Sr at the Rb position (SrRb) in cubic rubidium potassium cobalt hydride (Rb2KCoH6) (Fm-3m) (1 out of 8) was studied in r2SCAN meta-GGA, where its calculated largest eigenvalue gap in the neighborhood of the Fermi level equals 2.284 eV and its calculated energy gap between occupied and unoccupied states equals 0.000 eV. A neutral missing Sc atom (VSc) in trigonal barium scandium tungsten oxide (Ba3Sc2WO9) (P-3m1) (simulation box of 30 atoms) was studied in r²SCAN+rVV10, where its calculated largest eigenvalue gap in the neighborhood of the Fermi level equals 1.648 eV and its calculated energy gap between occupied and unoccupied states equals 0.000 eV. Within DD-r²SCANH, a neutral missing N atom (VN) (site 8 of 8) in trigonal scandium indium gallium nitride (Sc4InGa3N8) (P3m1) (simulation box of 48 atoms) (remark: doubtful) is found to have a calculated largest eigenvalue gap in the neighborhood of the Fermi level of 1.236 eV. Within HSE06 hybrid DFT, Sn substituting for Ge in Cu2ZnGeTe4 (I-42m) (1 in 4) is found to have a calculated largest eigenvalue gap in the neighborhood of the Fermi level of 0.499 eV and a calculated energy gap between occupied and unoccupied states of 0.499 eV. Sb at the S position (SbS) in orthorhombic ordered MgS0.25Te0.75 (Pmn21) (1 out of 4) was studied in HSE06 hybrid DFT, where its calculated largest eigenvalue gap in the neighborhood of the Fermi level equals 1.695 eV, its calculated energy gap between occupied and unoccupied states equals 1.014 eV, its net spin magnetization integrated over the cell equals 1 μ_B and its maximum local spin moment equals 0.444 μ_B. Within HISS, Te at the Se position (TeSe) (site 2 of 3) in hexagonal lanthanum manganese gallium selenide (La3MnGaSe7) (P63) (1 out of 28) (remark: not the ground state) is found to have a calculated largest eigenvalue gap in the neighborhood of the Fermi level of 2.823 eV, a calculated energy gap between occupied and unoccupied states of 2.823 eV, a net spin magnetization integrated over the cell of 20 μ_B and a maximum local spin moment of 4.609 μ_B. Within DSH, a neutral O vacancy in cubic CdO2 (Pa-3) (24-atom cell) is found to have a calculated largest eigenvalue gap in the neighborhood of the Fermi level of 3.528 eV and a calculated energy gap between occupied and unoccupied states of 3.528 eV. Within HSE06 hybrid DFT, S at the N position (SN) (5-fold site) in hexagonal magnesium nitride (Mg3N2) (P63/mmc) (1 out of 28) is found to have a calculated largest eigenvalue gap in the neighborhood of the Fermi level of 2.226 eV and a calculated energy gap between occupied and unoccupied states of 0.000 eV. When undoped Mg3N2 (Ia-3) is measured, the band gap is 2.8 eV. Within HSE06 hybrid DFT, CaV2O6 (C2/m) is found to have a calculated largest eigenvalue gap in the neighborhood of the Fermi level of 4.508 eV and a calculated energy gap between occupied and unoccupied states of 4.508 eV. Cd at the Cu position (CdCu) in tetragonal copper aluminum telluride (CuAlTe2) (I-42d) (1 out of 8) was studied in HSE06 hybrid DFT, where its calculated largest eigenvalue gap in the neighborhood of the Fermi level equals 1.941 eV and its calculated energy gap between occupied and unoccupied states equals 0.000 eV. Measurements on undoped CuAlTe2 (I-42d) find a band gap of 2.06 eV. monoclinic ordered Ge0.875Si0.125 (P21/m) was studied in HSE06 hybrid DFT, where its calculated largest eigenvalue gap in the neighborhood of the Fermi level equals 0.557 eV and its calculated energy gap between occupied and unoccupied states equals 0.557 eV. Within HSE06+D3(BJ), Sc substituting for Sn (site 2 of 2) in SnS2 (R-3m) (1 in 12) is found to have a calculated largest eigenvalue gap in the neighborhood of the Fermi level of 1.549 eV, a calculated energy gap between occupied and unoccupied states of 0.125 eV, a net spin magnetization integrated over the cell of 1 μ_B and a maximum local spin moment of 0.096 μ_B. In the lab, undoped SnS2 (hexagonal, P-3m1) shows a band gap of 2.3 eV. Within r2SCAN meta-GGA, Cu at the Ni position (CuNi) in 2H-BaNiO3 (P63/mmc) (1 out of 6) is found to have a calculated largest eigenvalue gap in the neighborhood of the Fermi level of 0.747 eV and a calculated energy gap between occupied and unoccupied states of 0.000 eV. monoclinic Mo2SSeTe2 (Pm) was studied in rVV10, where its calculated largest eigenvalue gap in the neighborhood of the Fermi level equals 0.580 eV and its calculated energy gap between occupied and unoccupied states equals 0.580 eV. Within HSE06 hybrid DFT, As at the S position (AsS) (site 1 of 3) in trigonal Cd5Zn3S3Se5 (P3m1) (1 out of 9) is found to have a calculated largest eigenvalue gap in the neighborhood of the Fermi level of 1.522 eV and a calculated energy gap between occupied and unoccupied states of 0.000 eV. Within r²SCAN+rVV10, Na at the Sn position (NaSn) in rhombohedral SnSb2Te4 (R-3m) (1 out of 4) is found to have a calculated largest eigenvalue gap in the neighborhood of the Fermi level of 0.541 eV and a calculated energy gap between occupied and unoccupied states of 0.000 eV. Within r2SCAN meta-GGA, orthorhombic cesium copper bismuth sulfide (CsCuBi2S4) (Cmcm) is found to have a calculated largest eigenvalue gap in the neighborhood of the Fermi level of 0.598 eV and a calculated energy gap between occupied and unoccupied states of 0.598 eV. Within HSE06 hybrid DFT, monoclinic zirconium tin platinum sulfide (ZrSn2PtS8) (C2/m) is found to have a calculated largest eigenvalue gap in the neighborhood of the Fermi level of 1.564 eV and a calculated energy gap between occupied and unoccupied states of 1.564 eV. Within r2SCAN meta-GGA, Sn at the Zn position (SnZn) in monoclinic zinc molybdenum oxide (ZnMoO4) (P2/c) (1 out of 4) is found to have a calculated largest eigenvalue gap in the neighborhood of the Fermi level of 2.509 eV and a calculated energy gap between occupied and unoccupied states of 0.000 eV. Experimentally, undoped ZnMoO4 (wolframite, P2/c) has a band gap of 3.22 eV. Within HSE06 hybrid DFT, Al at the Re position (AlRe) in orthorhombic K4Re2OCl10 (Fmmm) (1 out of 4) (remark: not the ground state; doubtful) is found to have a calculated largest eigenvalue gap in the neighborhood of the Fermi level of 1.314 eV and a calculated energy gap between occupied and unoccupied states of 1.314 eV. Within DD-RSH-CAM, a neutral K vacancy (11-fold site) in K7NbAs4 (Pmn21) (24-atom cell) (remark: doubtful: the k-mesh, or the interpolation on it, may be too coarse) is found to have a calculated largest eigenvalue gap in the neighborhood of the Fermi level of 1.377 eV. When undoped K7NbAs4 (Pmn21) is measured, the band gap is 1.8 eV. Neutral interstitial Sn (Sn_i) in monoclinic magnesium zinc tin oxide (MgZnSn3O8) (Cm) (simulation box of 26 atoms) was studied in HSE06 hybrid DFT, where its calculated largest eigenvalue gap in the neighborhood of the Fermi level equals 2.059 eV and its calculated energy gap between occupied and unoccupied states equals 2.059 eV. Within HISS, Cl at the O position (ClO) (site 2 of 3) in alpha-BaZrP2O8 (1 out of 32) is found to have a calculated largest eigenvalue gap in the neighborhood of the Fermi level of 5.681 eV, a calculated energy gap between occupied and unoccupied states of 0.849 eV, a net spin magnetization integrated over the cell of 1 μ_B and a maximum local spin moment of 0.203 μ_B. A neutral missing S atom (VS) in rhombohedral ZrSHCl (R3m) (simulation box of 28 atoms) was studied in DD-RSH-CAM, where its calculated largest eigenvalue gap in the neighborhood of the Fermi level equals 1.682 eV and its calculated energy gap between occupied and unoccupied states equals 1.232 eV.